Computed values

With MACE-MPA-0 (machine-learned potential), we obtain for Ti4AlN5 (space group R-3m) a lowest zone-center optical phonon frequency (negative if imaginary) of 112.0 1/cm.

With PBEsol, we obtain for Na3AgH4O4 (space group #8) (-2.25% uniaxial strain along [010]) an a-axis lattice constant of 10.97 angstrom, a b of 6.786 angstrom, a c-axis lattice parameter of 3.406 angstrom, a ρ of 3.305 g cm⁻³, an average nearest-neighbor distance of 1.427 angstrom and a smallest first-neighbour distance of silver of 2.392 angstrom.

Calculations on antiperovskite Sc3InC (space group #221) with PBEsol yield an incompressibility of 106 GPa.

With HSE06, we obtain for ordered Sc0.75In0.25N (space group #221) a calculated band gap Eg of 1.45 eV.

Calculations on tin(II) selenide (space group #131) (on the lattice of PtSe) with r2SCAN yield an average nearest-neighbor distance of 2.439 angstrom and an average of the 4 shortest interatomic distances from the Sn site of 2.439 angstrom.

Calculations on WMoSeTe3 (space group P3m1) (-0.8% biaxial strain in the (0001) plane) with HSE06 yield a calculated band gap Eg of 1.07 eV.

Calculations on intermetallic MnFe2 (space group #164) (-1% biaxial strain in the (0001) plane) with PBEsol yield an average DOS within approximately ±0.2 eV of the Fermi level of 1.173 states/eV per atom, a spin polarisation in the vicinity of the Fermi level of 51.52 %, a largest local magnetic moment (spin contribution) of 2.070 μB and an average of the two in-plane principal stresses (tension taken as positive) of -5.437 GPa.

Calculations on Ga3AlN3P (space group #156) with PET-MAD-S 1.6 (machine-learned potential) yield an elastic stiffness constant C44 of 67.53 GPa.

Calculations on InGaPAs (space group Pmm2) with LDA yield an arithmetic mean of the Voigt and Reuss shear moduli of 38.63 GPa, an isotropic Young's modulus in the Voigt–Reuss–Hill (VRH) scheme of 98.29 GPa, a ν_VRH of 0.272, a Vickers hardness (empirical model) of 5.833 GPa, a polycrystalline P-wave velocity of 4.903 km s⁻¹ and a speed of sound (shear waves, polycrystal) of 2.743 km s⁻¹.

With PBE+D3(BJ), we obtain for LaVTe4 (space group P2/m) a total magnetic moment per atom of 0.24 Bohr magnetons per atom.

Calculations on the tin magnesium oxide SnMgO2 (space group #11) (-1% biaxial strain in the (001) plane) with PBE+D3(BJ) yield a calculated direct band gap of 2.271 eV.

Calculations on TiNiGe2Si2 (space group C2) with r2SCAN yield a cell volume per atom of 14.3 Å^3/atom.

Calculations on intermetallic HfTa2 (space group #227) with r2SCAN yield an average DOS within approximately ±0.2 eV of the Fermi level of 2.209 states/eV per atom.

With PBE+D3(BJ), we obtain for TaPtSe2Te2 (space group #6) an E_form of -0.37 eV/atom.

With PBE, we obtain for Hf3ZrO8 (space group P-4m2) (+1% biaxial strain in the (110) plane) an electron band mass of 1.08 m_e.

With PBEsol, we obtain for stannite-type copper zinc tin selenide (+1.6% biaxial strain in the (001) plane) a cell volume per atom of 23.0 Å^3/atom. Experimentally, unstrained Cu2ZnSnSe4 (I-42m) has a volume of 22.93 Å³/atom (diffraction).